Calculated properties

BeCa3N2O in P4/mmm was studied in r2SCAN, where its volume equals 14.2 Å³ per atom.
Within r2SCAN, BSb in P42/mnm is found to have a volume of 19.1 Å³ per atom.
CuLu3O6 in P-1 was studied in r2SCAN, where its volume equals 12.3 Å³ per atom.
Experimentally, unstrained AsGeSe (Pnna) has a volume of 24.94 Å³/atom (diffraction). AsGeSe in Pnna (uniaxial strain ε = +4.5% along [100]) was studied in rev-vdW-DF2, where its volume equals 26.1 Å³ per atom.
Al3As2B3Sb4 in P3m1 was studied in PET-OMAD-S (machine-learned potential), where its volume equals 21.4 Å³ per atom.
When C4Cl6Ge2O4Ru (P21/c) at ambient pressure is measured, the volume is 22.58 Å³/atom (diffraction). C4Cl6Ge2O4Ru in P21/c (at 3 GPa) was studied in r²SCAN+D3(BJ), where its volume equals 18.4 Å³ per atom.
Within r2SCAN, Ir8Si in I4/mmm is found to have a volume of 14.0 Å³ per atom.
Within LDA, IrNi5 in P-62m (-0.75% biaxial strain in the (0001) plane) is found to have a volume of 10.7 Å³ per atom.
Within PBEsol, Al3Au2GaZr2 in Fmmm is found to have a volume of 17.1 Å³ per atom.
BeCdO4Sn in P-421m was studied in MACE-MPA-0 (machine-learned potential), where its volume equals 13.2 Å³ per atom.
Within MACE-MPA-0 (machine-learned potential), Cd2Hg2S3Se3Zn2 in P1 (P1 site ordering, fraction of unlike pairs = 50%) is found to have a volume of 26.1 Å³ per atom.
Experimentally, Cl3Fe (R-3) has a volume of 23.12 Å³/atom (diffraction). Within rVV10, molysite (Cl3Fe) (remark: not the ground state) is found to have a volume of 23.2 Å³ per atom.
CoFe2Pd in P-6m2 was studied in MACE-MPA-0 (machine-learned potential), where its volume equals 13.0 Å³ per atom.
When Al2C6Cl10N2S4 (P-1) at ambient pressure is measured, the volume is 22.63 Å³/atom (293 K, diffraction). Within HSE06+D3(BJ), Al2C6Cl10N2S4 in P-1 (at 1 GPa) is found to have a volume of 20.3 Å³ per atom.
AlPt7 in Fm-3m (at 2 GPa) was studied in r²SCAN+SOC, where its volume equals 14.9 Å³ per atom.
Within r2SCAN, Au3Mo in I4/mmm is found to have a volume of 17.4 Å³ per atom.
GaPt6W in P4/mmm was studied in WC, where its volume equals 15.1 Å³ per atom.
C2GaSiZr4 in P-6m2 (biaxial ε∥ = +2.4%, (10-10) plane) was studied in PET-OMat-S (machine-learned potential), where its volume equals 17.2 Å³ per atom.
Within r2SCAN, AlAu3NiPd3 in C2 is found to have a volume of 15.2 Å³ per atom.
Within PBEsol, Ge2Pt2Zn in P-3m1 (at 8 GPa) is found to have a volume of 15.8 Å³ per atom.
Within HISS, AlSnV6 in Pm-3 is found to have a volume of 13.9 Å³ per atom.
GeC in P-6m2 was studied in PBEsol, where its volume equals 11.0 Å³ per atom.
Within MACE-MPA-0 (machine-learned potential), ZnLa2MnO6 in R-3 is found to have a volume of 12.3 Å³ per atom.
PRhSm in I41md was studied in HSE06, where its volume equals 19.1 Å³ per atom.
Ti2W7 in P-3m1 (uniaxial strain ε = +2.4% along [1-100]) was studied in r2SCAN, where its volume equals 16.0 Å³ per atom.
As measured, unstrained Ag2CO3 (P21/m) has a volume of 12.57 Å³/atom (diffraction). Ag2CO3 in P21/m (+1.5% uniaxial strain along [100]) was studied in r2SCAN, where its volume equals 12.6 Å³ per atom.
F3Lu in Pm-3m (uniaxial strain ε = -1.2% along [001]) was studied in MACE-MPA-0 (machine-learned potential), where its volume equals 19.0 Å³ per atom.
Fe2MnNi2Pd in Pmmm was studied in PET-OMat-S (machine-learned potential), where its volume equals 11.6 Å³ per atom.
Within PBEsol, Al4CoFeIr4Ni2Zr4 in I-42m (biaxial ε∥ = +3%, (001) plane) is found to have a volume of 15.1 Å³ per atom.
CdMg4S4Te in I4/m was studied in SevenNet-l3i5 (machine-learned potential), where its volume equals 20.3 Å³ per atom.
Within MS1, Ir3MoSc4 in I4/mmm (remark: doubtful) is found to have a volume of 17.1 Å³ per atom.
Cu3MnZn4 in P4/mmm (biaxial ε∥ = +0.75%, (100) plane) was studied in PBEsol, where its volume equals 12.5 Å³ per atom.